First-principles data

Q: What does rVV10 give for FeB-type thorium monosilicide?
A: The V/N is 24.9 Å³/atom.
As measured, it has a volume of 24.08 Å³/atom (diffraction).

Task: estimate the LAK result for Cr2N [P-31m].
Answer: V/N 10.9 Å³/atom
Experimentally, it has a volume of 9.97 Å³/atom (diffraction).

Q: What does LAK give for chalcostibite copper antimony disulphide [Pnma]?
A: The V/N is 23.1 Å³/atom.
In the lab, it shows a volume of 20.69 Å³/atom (diffraction).

Task: estimate the r2SCAN result for cubic CoS2 (cobalt disulphide) [Pa-3].
Answer: V/N 14.1 Å³/atom
Experiment gives CoS2 (Pa-3) a volume of 14.16 Å³/atom (295 K, diffraction).